compound  theory  volume [Å3/atom]  expt.
ilmenite-type LiO₃Ta  AM05  11  LiO3Ta (R3c): volume = 10.57 Å³/atom (293 K, diffraction)